Calculations on RuRh2In3 (space group P4/mmm) with MS-PBEl yield a calculated E_g of 0.00 eV.

With TM, we obtain for InGa2N3 (space group Imm2) (under an applied pressure of 5 GPa) a calculated E_g of 0.78 eV.

Calculations on YVN2 (space group R-3m) with DFT-LDA yield a calculated E_g of 0.00 eV.

Calculations on Mg2NiSi (space group P63/mmc) with HISS yield a calculated E_g of 0.00 eV.

Calculations on PbBi2SnO6 (space group R3) with HSE yield a calculated E_g of 3.41 eV.

With GW (G0W0@HSE06), we obtain for ordered Sc0.2Ga0.4Al0.4N (space group R3m) a calculated E_g of 4.21 eV.

Calculations on Ti2CuPdAl2 (space group C2/m) with HISS yield a calculated E_g of 0.00 eV.

Experimentally, unstrained CeO2 (fluorite, Fm-3m) has a band gap of 3.23 eV (diffuse reflectance). Calculations on ceria (CeO2) (biaxial ε_∥ = -1.5%, (110) plane) with revTPSS yield a calculated E_g of 2.00 eV.

With CAM-B3LYP+SOC, we obtain for Ag2HgSnSTe3 (space group Cm) a calculated E_g of 2.53 eV.

With HSE, we obtain for ordered Cs0.5K0.5Cl0.5I0.5 (space group R3m) a calculated E_g of 4.83 eV.

With DD-r²SCANH, we obtain for Sc3CuO6 (space group P-1) (biaxial ε_∥ = -1.5%, (010) plane) a calculated E_g of 2.50 eV.

Calculations on Sc2ZnGeN4 (space group I-4) with HISS yield a calculated E_g of 4.55 eV.

When MgMoO4 (C2/m) is measured, the optical gap is 4.97 eV (the energy at which the edge's Urbach tails converge, from 100 to 500 K, by optical absorption, on a single crystal). Calculations on wolframite-type magnesium molybdate (space group P2/c) with DD-RSH-CAM yield a calculated E_g of 5.11 eV.

Calculations on Ta3MoGa2C2 (space group P3m1) with HSE yield a calculated E_g of 0.00 eV.

Calculations on MgAg2SiTe4 (space group I-42m) (-1% biaxial strain in the (100) plane) with B1WC yield a calculated E_g of 1.41 eV.

Calculations on AgZrPd2 (space group P4/mmm) with HSE yield a calculated E_g of 0.00 eV.

With r²SCAN-L, we obtain for CdSn2Se2Te (space group P3m1) ((0001) in-plane biaxial strain of +3%, no out-of-plane cell relaxation) a calculated E_g of 0.42 eV.

Calculations on L12 VPt3 (+3% strain applied along the [001] axis) with r²SCAN+SOC yield a calculated E_g of 0.00 eV.

With DFT-LDA, we obtain for MgCrO4 (space group Cmcm) a calculated E_g of 2.29 eV.

Calculations on Sn2PtSSe5 (space group P3m1) (under an applied pressure of 6 GPa) with r²SCAN+rVV10+SOC yield a calculated E_g of 0.00 eV.

Calculations on Cs2SrHgCl6 (space group Fm-3m) with HSE yield a calculated E_g of 4.05 eV.

With LMBJ, we obtain for AlBN2 (space group Pm) (biaxial ε_∥ = +1.2%, (100) plane) a calculated E_g of 2.58 eV.

Calculations on NbMoPt6Zn4 (space group I4/mmm) with HSEsol yield a calculated E_g of 0.00 eV.

With MVS, we obtain for KAcTe2 (space group P63/mmc) a calculated E_g of 2.53 eV.

With GGA-PBEsol, we obtain for ZrWMo2 (space group Fm-3m) a calculated E_g of 0.00 eV.

With TM, we obtain for BiSb3STe5 (space group Pm) (-1.2% uniaxial strain along [001]) a calculated E_g of 0.19 eV.

Calculations on Mg3Er (space group Fm-3m) with HSE yield a calculated E_g of 0.00 eV.

Calculations on Sc2SnTe (space group R3m) with MS0 yield a calculated E_g of 0.00 eV.

Calculations on Gd3Sc3TeO12 (space group R3) with GGA-PBEsol yield a calculated E_g of 2.75 eV.

Calculations on Rb2LiTlI4 (space group P2/m) with DSH+SOC yield a calculated E_g of 4.72 eV.

With r²SCAN0, we obtain for FrK2I2Br (space group Cm) (constrained to the FrRb2I2Br lattice) a calculated E_g of 5.45 eV.

Calculations on ordered In0.25Al0.75P0.75As0.25 (space group Pmm2) with r²SCAN0 yield a calculated E_g of 2.91 eV.